formula	space group	case	theory	result	experiment
orthorhombic Pd6Ge2P	Pnma, no. 62	-	r²SCAN	volume 14.9 Å³ per atom	-
tetragonal LaPt3B	P4mm, no. 99	(112) slab	r2SCAN+rVV10	surface energy 1.68 J/m²	-
tetragonal Hf2Si	I4/mcm, no. 140	(101) slab	r²SCAN	surface energy 2.32 J/m²	-
SrY2O4	Fd-3m	gap: G0W0, wavelength: 589, thickness: 500	r²SCAN	calculated Kane energy of the transition across the least direct gap 3.92 eV	-
MnP-type PtGe	Pnma, no. 62	-	r²SCAN	energy of formation -0.47 eV per atom	formation enthalpy = -91 kJ/mol (by direct synthesis calorimetry)
rock-salt NaF	Fm-3m, no. 225	-	r²SCAN	net moment 0.00 μB per atom	-
Cu: the Cu(111) surface with 2 Cu and 1 Si added, structure da077e	-	-	PBEsol	energy from the start -0.14 eV	-
RaAcGaO4	I4mm	-	r²SCAN	shear modulus 54 GPa; Young's modulus 142 GPa	-